Calculations on rhombohedral GST124 with r2SCAN+rVV10 (remark: without LO-TO splitting) yield a highest zone-center phonon of 173 cm⁻¹. In the lab, GeSb2Te4 (alloy, R-3m) shows a highest zone-centre phonon of 172.5 cm⁻¹ (film, Raman scattering at 633 nm).
Calculations on CrOF3 (space group P41) with r2SCAN+U (remark: without LO-TO splitting) yield a highest zone-center phonon of 1088 cm⁻¹.
Calculations on SrMn$_3$(CO$_3$)$_4$ (space group #155) with r2SCAN+U (remark: has imaginary modes; without LO-TO splitting) yield a highest zone-center phonon of 1488 cm⁻¹.
With DFT (r2SCAN), we obtain for NaAl(CO$_3$)(OH)$_2$ (dihydroxyaluminum sodium carbonate) (space group #74) (remark: without LO-TO splitting) a highest zone-center phonon of 3432 cm⁻¹. When it is measured, the highest zone-centre phonon is 3280 cm⁻¹ (powder, infrared absorption).
Calculations on Cu2HfSe3 (space group C2/m) with DFT (r2SCAN) (remark: without LO-TO splitting) yield a highest zone-center phonon of 245 cm⁻¹.
Calculations on BaAl2Si2O8 (space group P-3) with DFT (r2SCAN) (remark: without LO-TO splitting) yield a highest zone-center phonon of 1177 cm⁻¹.
Calculations on Mg$_3$BN$_3$ (magnesium boron nitride) (space group #123) with DFT (r2SCAN) (remark: without LO-TO splitting) yield a highest zone-center phonon of 1777 cm⁻¹.
Calculations on La$_4$N$_2$S$_3$ (space group #58) with DFT (r2SCAN) (remark: without LO-TO splitting) yield a highest zone-center phonon of 514 cm⁻¹.